How well do first-principles methods describe Pd5In3 (Pbam)?

### Volume
| source | value | notes |
|---|---|---|
| PBE | 17.24 Å³/atom | calculated |
| r2SCAN | 16.72 Å³/atom | calculated |
| PET-OMat-S (machine-learned potential) | 17.24 Å³/atom | calculated |
| expt. | 16.35 Å³/atom | diffraction |